First-principles data

SevenNet-l3i5 (machine-learned potential) gives VCr2AlB4 (No. 47) a lowest zone-center optical phonon frequency (negative if imaginary) of 159.7 cm⁻¹.
r2SCAN gives fluorite-type PtSn2 (+0.75% biaxial strain parallel to (111)) an average volume per atom of 23 Å^3/atom. In experiments on unstrained PtSn2 (Fm-3m), the volume is 22.25 Å³/atom (diffraction).
PET-MAD-S 1.6 (machine-learned potential) gives Ni2In-type BaF2 (at 8 GPa) an average volume per atom of 15 Å^3/atom. Experiment gives BaF2 (Fm-3m) at ambient pressure a volume of 19.86 Å³/atom (diffraction).
r²SCAN+D3(BJ) predicts that C10H8Cl2F2N2Pt (No. 2) (at 1 GPa) has a maximum first-shell Pt–neighbour separation r_max of 2.006 angstrom and a volume change of -6.394 %.
rVV10 predicts that 1T-SiTe2 (P-3m1) (-2.4% uniaxial strain along [1-100]) has a DOS near EF (about ±0.2 eV) of 0.507 states/eV per atom, a ⟨vF⟩ of 5.106 10⁵ m/s, a ΔE vs. the undeformed cell of 3.185 meV per atom and a uniaxial stress σ (positive in tension) of -1.244 GPa.
r²SCAN+rVV10 predicts that GeAs2Te4 (R-3m) (+0.5% biaxial strain in the (0001) plane) has an average volume per atom of 28 Å^3/atom.
MACE-MPA-0 (machine-learned potential) gives CoAu5In2 (No. 25) an isotropic shear modulus μ (Hill approximation) of 18.45 GPa, an aggregate Young's modulus Y (VRH) of 52.38 GPa, a Poisson's ratio (Voigt–Reuss–Hill average) of 0.419, a longitudinal sound velocity vl (polycrystalline) of 3.011 km/s, a polycrystalline transverse sound velocity of 1.122 km/s and a θD^el of 144.6 K.
HSE06 predicts that K4TlInCl6 (No. 12) (+0.5% biaxial strain parallel to (010)) has an a-axis length of 7.861 angstrom, a lattice constant b of 13.55 angstrom, a c-axis lattice parameter of 7.861 angstrom, a density ρ of 2.896 g/cm³, a mean nearest-neighbour (NN) spacing of 3.177 angstrom and a shortest Cl–X distance (X in the first shell) of 3.164 angstrom.
HSE06 gives LiAl2B6 (P6/mmm) an average volume per atom of 8 Å^3/atom.
r2SCAN gives Ba3Au2Zn2P4 (No. 164) (at 6 GPa) an average volume per atom of 23 Å^3/atom.
PBEsol predicts that GdNiAl4Ge2 (R-3m) has a DOS near EF (about ±0.2 eV) of 0.219 states/eV per atom, a spin polarization near the Fermi level of 7.84 % and a largest single-site spin moment (m_max) of 6.777 μB.
r2SCAN predicts that VNiGe (No. 187) ([0001]–[1-100] shear strain: +1.5%) has a mean nearest-neighbour (NN) spacing of 2.432 angstrom, a shortest V–X distance (X in the first shell) of 2.668 angstrom and a maximum first-shell V–neighbour separation r_max of 2.728 angstrom.
HSE06 predicts that RbAuSe (Cmcm) has a calculated direct gap Eg,dir of 2.988 eV.
PBEsol predicts that Nb2MoO8 (Cmm2) has a calculated direct gap Eg,dir of 1.744 eV.
SevenNet-0 (machine-learned potential) predicts that HfFe2Ge (Fm-3m) (remark: without LO-TO splitting) has an ω_max(Γ) of 162 cm⁻¹.
PBEsol+DMFT predicts that Sc2FeRu3C2P2 (No. 8) has a calculated band gap of 0.0 eV.
r2SCAN gives Nb3W4Mo (No. 123) (remark: doubtful: two programs disagree under PBEsol) a RI at 589 nm of 3.284 and an imaginary part of the refractive index at 589 nm of 3.487.
PET-OMAD-S (machine-learned potential) predicts that K2PtBr6 (P4/mnc) (+2.25% biaxial strain in the (001) plane) has an average volume per atom of 30 Å^3/atom. In the lab, unstrained K2PtBr6 (Fm-3m) shows a volume of 30.80 Å³/atom (diffraction).
LDA gives anti-CdI2-type Ti2O (No. 164) ([0001]–[1-100] shear strain: +4.5%) a DOS near EF (about ±0.2 eV) of 0.378 states/eV per atom, a ⟨vF⟩ of 3.549 10⁵ m/s, a ΔE vs. the undeformed cell of 7.488 meV per atom and a shear stress component of 4.020 GPa.
HSE06 predicts that AgCu3Ga3 (I4mm) has a calculated band gap of 0.0 eV.
MACE-MPA-0+D3(BJ) (machine-learned potential) gives trigonal Se (No. 152) (uniaxial [11-20] strain of +3%) a lowest zone-center optical phonon frequency (negative if imaginary) of 82.05 cm⁻¹.
LDA gives Y3Mg4Al2 (No. 12) (lattice fixed to that of Y3In4Al2) a DOS near EF (about ±0.2 eV) of 0.740 states/eV per atom.
SevenNet-0 (machine-learned potential) predicts that L21 Ni2CuSn has an average volume per atom of 13 Å^3/atom. Experiment gives Ni2CuSn (Fm-3m) a volume of 13.05 Å³/atom (diffraction).
MACE-MPA-0 (machine-learned potential) gives PtNi2In (I-4m2) a bulk modulus B0 of 164 GPa.